Computed values

DFT-PBEsol gives GaAlSbAs in Pmm2, #25 a lowest photon energy hν with α ≥ 10 μm⁻¹ of 1.613 eV, a spectral reflectance at 589 nm of 40.54 %, a n at 589 nm of 4.199, an absorption index k at 589 nm of 1.103, a n at 193 nm of 0.838 and an absorption index k at 193 nm of 2.387. r2SCAN+D3(BJ) predicts that TiSn4S4Se6 in P3m1, #156 has a lowest photon energy hν with α ≥ 10 μm⁻¹ of 1.873 eV, a spectral reflectance at 589 nm of 32.16 %, a n at 589 nm of 3.438, an absorption index k at 589 nm of 0.759, a n at 193 nm of 2.183 and an absorption index k at 193 nm of 2.516. DFT-r2SCAN predicts that Ba2ZrGeO6 in P4/mmm has a lowest photon energy hν with α ≥ 10 μm⁻¹ of 4.644 eV, a spectral reflectance at 589 nm of 13.74 %, a n at 589 nm of 2.178, an absorption index k at 589 nm of 0.000, a n at 193 nm of 2.057 and an absorption index k at 193 nm of 0.938. DFT-HSE06 predicts that the lead hafnium tin oxide Pb2HfSnO6 in P4/mmm, #123 has a lowest photon energy hν with α ≥ 10 μm⁻¹ of 4.490 eV, a spectral reflectance at 589 nm of 16.62 %, a n at 589 nm of 2.376, an absorption index k at 589 nm of 0.000, a n at 193 nm of 2.341 and an absorption index k at 193 nm of 1.277. DFT-PBEsol predicts that lithium niobate-type zinc metagermanate has a lowest photon energy hν with α ≥ 10 μm⁻¹ of 3.485 eV, a spectral reflectance at 589 nm of 15.92 %, a n at 589 nm of 2.328, an absorption index k at 589 nm of 0.018, a n at 193 nm of 2.301 and an absorption index k at 193 nm of 0.701. GW (G₀W₀@PBEsol) predicts that octahydridosilsesquioxane (Si2O3H2) has a lowest photon energy hν with α ≥ 10 μm⁻¹ of 9.953 eV, a spectral reflectance at 589 nm of 4.034 %, a n at 589 nm of 1.503, an absorption index k at 589 nm of 0.000, a n at 193 nm of 1.602 and an absorption index k at 193 nm of 0.000. TM gives MgIn2Se4 in I422 (at 4 GPa) a lowest photon energy hν with α ≥ 10 μm⁻¹ of 2.199 eV, a spectral reflectance at 589 nm of 35.44 %, a n at 589 nm of 3.913, an absorption index k at 589 nm of 0.329, a n at 193 nm of 1.737 and an absorption index k at 193 nm of 2.276. HSE12s gives Cs2CdSbH in P21/m (on the lattice of Cs2CdAsH) a lowest photon energy hν with α ≥ 10 μm⁻¹ of 2.143 eV, a spectral reflectance at 589 nm of 27.96 %, a n at 589 nm of 3.197, an absorption index k at 589 nm of 0.370, a n at 193 nm of 1.608 and an absorption index k at 193 nm of 1.391. r2SCAN+D3(BJ) gives SbN9 in R-3 a lowest photon energy hν with α ≥ 10 μm⁻¹ of 3.819 eV, a spectral reflectance at 589 nm of 16.12 %, a n at 589 nm of 2.342, an absorption index k at 589 nm of 0.000, a n at 193 nm of 1.627 and an absorption index k at 193 nm of 2.052. mBJ predicts that Cu2B2S3Se in Pc, #7 (+3% axial strain in the [100] direction) has a lowest photon energy hν with α ≥ 10 μm⁻¹ of 3.095 eV, a spectral reflectance at 589 nm of 24.36 %, a n at 589 nm of 2.949, an absorption index k at 589 nm of 0.000, a n at 193 nm of 2.675 and an absorption index k at 193 nm of 1.001. PBE0 gives MgZnGa2Al2O8 in Imm2 a lowest photon energy hν with α ≥ 10 μm⁻¹ of 6.861 eV, a spectral reflectance at 589 nm of 6.980 %, a n at 589 nm of 1.718, an absorption index k at 589 nm of 0.000, a n at 193 nm of 1.995 and an absorption index k at 193 nm of 0.090. DFT-r2SCAN predicts that Ag2CaSiS4 in Pmn21, #31 (+3% biaxial strain in (001), no Poisson relaxation) has a lowest photon energy hν with α ≥ 10 μm⁻¹ of 3.461 eV, a spectral reflectance at 589 nm of 18.09 %, a n at 589 nm of 2.480, an absorption index k at 589 nm of 0.000, a n at 193 nm of 2.044 and an absorption index k at 193 nm of 1.319. DFT-r2SCAN predicts that chalcopyrite CdGeP2 in I-42d (+1.6% biaxial strain in the (110) plane) has a lowest photon energy hν with α ≥ 10 μm⁻¹ of 2.003 eV, a spectral reflectance at 589 nm of 41.81 %, a n at 589 nm of 4.492, an absorption index k at 589 nm of 0.845, a n at 193 nm of 1.505 and an absorption index k at 193 nm of 2.433. As measured, unstrained CdGeP2 (chalcopyrite, I-42d) has a refractive index of 3.15 (at 10600 nm). HSE12s gives CuGa2AsSe2 in I-4m2, #119 a lowest photon energy hν with α ≥ 10 μm⁻¹ of 2.270 eV, a spectral reflectance at 589 nm of 28.41 %, a n at 589 nm of 3.249, an absorption index k at 589 nm of 0.314, a n at 193 nm of 2.815 and an absorption index k at 193 nm of 2.082. DFT-HSE06 predicts that Li2SrGeSe4 in I-42m, #121 (at 1.5 GPa) has a lowest photon energy hν with α ≥ 10 μm⁻¹ of 3.873 eV, a spectral reflectance at 589 nm of 17.55 %, a n at 589 nm of 2.442, an absorption index k at 589 nm of 0.000, a n at 193 nm of 2.663 and an absorption index k at 193 nm of 1.774. DD-r2SCANH predicts that the barium aluminum titanium oxide BaAl2TiO6 in R-3, #148 (lattice parameters set to BaAl2HfO6 values) has a lowest photon energy hν with α ≥ 10 μm⁻¹ of 6.208 eV, a spectral reflectance at 589 nm of 7.551 %, a n at 589 nm of 1.758, an absorption index k at 589 nm of 0.000, a n at 193 nm of 2.484 and an absorption index k at 193 nm of 0.459. DFT-HSE06 predicts that Cd2Pb2Se3Te in P3m1, #156 has a lowest photon energy hν with α ≥ 10 μm⁻¹ of 2.320 eV, a spectral reflectance at 589 nm of 27.76 %, a n at 589 nm of 3.227, an absorption index k at 589 nm of 0.043, a n at 193 nm of 1.433 and an absorption index k at 193 nm of 1.942. rev-vdW-DF2 gives silane (SiH4) in C2/c, #15 a lowest photon energy hν with α ≥ 10 μm⁻¹ of 6.615 eV, a spectral reflectance at 589 nm of 6.427 %, a n at 589 nm of 1.679, an absorption index k at 589 nm of 0.000, a n at 193 nm of 2.498 and an absorption index k at 193 nm of 0.045. evGW0@r2SCAN predicts that Bi3GaS3Te3 in Pm, #6 (biaxial ε_∥ = +1.2%, (001) plane) has a lowest photon energy hν with α ≥ 10 μm⁻¹ of 2.174 eV, a spectral reflectance at 589 nm of 41.89 %, a n at 589 nm of 4.636, an absorption index k at 589 nm of 0.384, a n at 193 nm of 0.928 and an absorption index k at 193 nm of 1.845. DFT-PBEsol predicts that Al6NP4As in P3m1, #156 (at 4 GPa) has a lowest photon energy hν with α ≥ 10 μm⁻¹ of 3.277 eV, a spectral reflectance at 589 nm of 28.58 %, a n at 589 nm of 3.291, an absorption index k at 589 nm of 0.137, a n at 193 nm of 1.582 and an absorption index k at 193 nm of 2.759. DFT-HSE06 gives orthorhombic calcium zirconate (-1.6% axial strain in the [010] direction) a lowest photon energy hν with α ≥ 10 μm⁻¹ of 5.947 eV, a spectral reflectance at 589 nm of 11.30 %, a n at 589 nm of 2.013, an absorption index k at 589 nm of 0.000, a n at 193 nm of 2.802 and an absorption index k at 193 nm of 0.438. Measurements on unstrained CaZrO3 (orthorhombic perovskite, Pnma) find a refractive index of 2.06 (at 589 nm, greatest principal value). HSE06+D3 gives GeCl3 in R-3 (at 2 GPa) a lowest photon energy hν with α ≥ 10 μm⁻¹ of 5.029 eV, a spectral reflectance at 589 nm of 8.442 %, a n at 589 nm of 1.819, an absorption index k at 589 nm of 0.000, a n at 193 nm of 2.356 and an absorption index k at 193 nm of 0.160. DFT-r2SCAN gives the cadmium zinc telluride CdZnTe2 in P-4m2, #115 (+2% axial strain in the [110] direction) a lowest photon energy hν with α ≥ 10 μm⁻¹ of 2.573 eV, a spectral reflectance at 589 nm of 27.48 %, a n at 589 nm of 3.187, an absorption index k at 589 nm of 0.215, a n at 193 nm of 1.569 and an absorption index k at 193 nm of 2.397. r2SCAN0 gives chalcopyrite silver gallium sulfide a lowest photon energy hν with α ≥ 10 μm⁻¹ of 4.329 eV, a spectral reflectance at 589 nm of 16.49 %, a n at 589 nm of 2.368, an absorption index k at 589 nm of 0.000, a n at 193 nm of 2.901 and an absorption index k at 193 nm of 1.069. Measurements on it find a refractive index of 2.4 (chalcopyrite, mid-infrared). DFT (LDA) predicts that the sodium aluminum hydride Na2AlH5 in P4/mmm, #123 (biaxial ε_∥ = +2.4%, (110) plane) has a lowest photon energy hν with α ≥ 10 μm⁻¹ of 4.559 eV, a spectral reflectance at 589 nm of 10.63 %, a n at 589 nm of 1.968, an absorption index k at 589 nm of 0.002, a n at 193 nm of 2.243 and an absorption index k at 193 nm of 1.767. HSE06+D3 gives the indium aluminum chloride InAlCl6 in C2, #5 (+1% axial strain in the [100] direction) a lowest photon energy hν with α ≥ 10 μm⁻¹ of 5.624 eV, a spectral reflectance at 589 nm of 7.896 %, a n at 589 nm of 1.782, an absorption index k at 589 nm of 0.000, a n at 193 nm of 2.024 and an absorption index k at 193 nm of 0.372. mBJ predicts that Cs6BiSbSe6 in R3m, #160 has a lowest photon energy hν with α ≥ 10 μm⁻¹ of 3.016 eV, a spectral reflectance at 589 nm of 14.45 %, a n at 589 nm of 2.226, an absorption index k at 589 nm of 0.000, a n at 193 nm of 1.904 and an absorption index k at 193 nm of 1.332. sX-LDA predicts that silver phosphate (Ag3PO4) in P-43n, #218 (-1.6% axial strain in the [001] direction) has a lowest photon energy hν with α ≥ 10 μm⁻¹ of 4.950 eV, a spectral reflectance at 589 nm of 10.22 %, a n at 589 nm of 1.939, an absorption index k at 589 nm of 0.022, a n at 193 nm of 2.320 and an absorption index k at 193 nm of 0.484. Experimentally, unstrained Ag3PO4 (P-43n) has a refractive index of 1.975 (powder, at 589 nm, grain immersion in index oils). DFT-r2SCAN gives the chromium tin oxide CrSn2O6 in P42/mnm, #136 (-2.4% axial strain in the [110] direction) a lowest photon energy hν with α ≥ 10 μm⁻¹ of 1.570 eV, a spectral reflectance at 589 nm of 14.23 %, a n at 589 nm of 2.040, an absorption index k at 589 nm of 0.521, a n at 193 nm of 1.945 and an absorption index k at 193 nm of 1.099. DFT-r2SCAN predicts that B5AlN4P2 in R3 has a lowest photon energy hν with α ≥ 10 μm⁻¹ of 3.602 eV, a spectral reflectance at 589 nm of 21.64 %, a n at 589 nm of 2.740, an absorption index k at 589 nm of 0.000, a n at 193 nm of 2.694 and an absorption index k at 193 nm of 1.435. DFT-r2SCAN predicts that TaVP2O10 in P4mm, #99 (at 4 GPa) has a lowest photon energy hν with α ≥ 10 μm⁻¹ of 2.472 eV, a spectral reflectance at 589 nm of 18.42 %, a n at 589 nm of 2.500, an absorption index k at 589 nm of 0.093, a n at 193 nm of 1.862 and an absorption index k at 193 nm of 1.179. DFT-r2SCAN predicts that the strontium lead telluride SrPb2Te3 in P-3m1, #164 (lattice parameters set to SrCa2Te3 values) has a lowest photon energy hν with α ≥ 10 μm⁻¹ of 2.178 eV, a spectral reflectance at 589 nm of 43.40 %, a n at 589 nm of 4.840, an absorption index k at 589 nm of 0.313, a n at 193 nm of 0.887 and an absorption index k at 193 nm of 1.464.